Benchmark for Cs3AlTe3 (P21/c)

### Volume
| source | value | notes |
|---|---|---|
| r2SCAN+rVV10 | 44.32 Å³/atom | calculated |
| r2SCAN meta-GGA | 46.61 Å³/atom | calculated |
| expt. | 44.95 Å³/atom | 293 K, diffraction |